First-principles data

When trigonal Pb₆As₂S₁₁ (P3̄) is calculated with r²SCAN+rVV10, the computed smallest direct band-gap energy Eg,dir is 1.37 eV. When hexagonal TiBH (P6₃/mmc) is calculated with PBE, the bulk modulus K is 197 GPa. We ran r²SCAN+rVV10 on trigonal Rb₃As₂I₉ (P3̄m1) and found that its E_f is -0.86 eV per atom. When tetragonal CePt₃B (P4mm) is calculated with PBE, the E_f is -0.87 eV per atom. When tetragonal CsBaSb (P4/nmm) is calculated with an optimally tuned hybrid with spin-orbit coupling, the computed band gap is 1.98 eV. We ran r²SCAN+rVV10 on rhombohedral K₂Al₂As₂O₇ (R3̄m) and found that its theoretical density is 3.07 g/cm3, its decomposition energy ΔEd (compound minus competing phases) is 28 meV atom⁻¹ and its cohesion energy is 5.06 eV per atom. When monoclinic PbB₂₆O₄₀ (C2) is calculated with HSE06, the E_f is -2.43 eV per atom. When cubic BiRhSe (P2₁3) is calculated with r2SCAN, the shear modulus G is 63 GPa and the elastic modulus (E) is 158 GPa. We ran PBE on monoclinic Y₂Hf₄O₁₁ (C2) and found that its E_f is -3.47 eV per atom. We ran r2SCAN on cubic Si₃PH₆ (I2₁3) and found that its mean atomic volume is 45.2 Å³/atom. When orthorhombic Sc₂Pt₂Sn (Immm) is calculated with r2SCAN, the computed band gap is 0.00 eV. We ran r2SCAN on tetragonal Ba₂CoSbO₆ (P4/mmm) and found that its total magnetic moment per atom is 0.00 μB/atom. When orthorhombic TlOF (thallium oxyfluoride) (Pca2₁) is calculated with HSE06, the computed band gap is 0.61 eV. We ran r2SCAN on CsAg2I2Cl (P4/mmm) and found that its ion-clamped dielectric constant (r²SCAN) is 4.06. When rock-salt cobalt monohydride (double counting: fixed, kelvin: 600) is calculated with PBEsol+DMFT at 600 K with a fixed double counting, paramagnetic, the DMFT gap in the paramagnetic phase is 0.0 eV, the correlation-induced mass enhancement calculated with DMFT is 2.1, the DMFT electronic specific heat coefficient per formula unit is 23.9 mJ/(mol K²), the maximum persistent local moment μ_loc (one Cartesian component, paramagnetic DMFT) is 0.7 Bohr magnetons and the largest DMFT instantaneous local moment m_inst along the spin quantisation axis is 1.51 Bohr magnetons. When tetragonal K₂Co(CO₃)₂ (I4̄2d) is calculated with r²SCAN+rVV10, the mean atomic volume is 13.8 Å³/atom. When hexagonal Laves phase TaCr₂ is calculated with r2SCAN, the total magnetic moment per atom is 0.00 μB/atom. We ran r2SCAN on Ti2ReFe (Fm-3m) and found that its energy by which FM order is favored over the best competing order is 65 meV per magnetic atom. When orthorhombic CsAu₅Se₃ (Pmma) is calculated with PBE, the theoretical density is 7.14 g/cm3, the decomposition energy ΔEd (compound minus competing phases) is 26 meV atom⁻¹ and the cohesion energy is 2.97 eV per atom. We ran PBEsol on La2PdPtGe4Si2 (P4mm) and found that its total magnetic moment per atom is 0.00 μB/atom. When Heusler Ni₂MnSn is calculated with r2SCAN, the shear modulus G is 46 GPa and the elastic modulus (E) is 126 GPa. We ran r²SCAN+rVV10 on monoclinic Cd(OH)₂·4H₂O (C2) and found that its computed band gap is 3.33 eV. When orthorhombic TlAgSe (Pnma) is calculated with HSE06, the computed smallest direct band-gap energy Eg,dir is 1.19 eV. We ran r²SCAN+D4 on claudetite II (arsenic trioxide) (P2₁/c) and found that its E_f is -1.28 eV per atom. When it is measured, the formation enthalpy is -157.2 kcal/mol (claudetite). We ran r2SCAN on orthorhombic KIn₂ (Imma) and found that its E_f is -0.27 eV per atom. We ran r²SCANh on Ba2LuSbO6 (Fm-3m) and found that its mean atomic volume is 14.5 Å³/atom. We ran r2SCAN on monoclinic ordered Hf₀.₅Ti₀.₅O₂ (C2/m) and found that its mean atomic volume is 12.8 Å³/atom. When trigonal Cu₂MgO₂ (P3̄m1) is calculated with PBE, the mean atomic volume is 10.4 Å³/atom. When orthorhombic CsNbMoO₆ (Ima2) is calculated with r2SCAN, the E_f is -2.53 eV per atom. When SrSiN2 (P212121) is calculated with r2SCAN, the mean atomic volume is 13.4 Å³/atom. In the lab, SrSiN2 (P21/c) shows a volume of 13.81 Å³/atom (diffraction). We ran HSE06 on monoclinic KSbO₂ (C2/c) and found that its E_f is -1.50 eV per atom. We ran r2SCAN on tetragonal TaNF (P4/nmm) and found that its E_f is -2.01 eV per atom.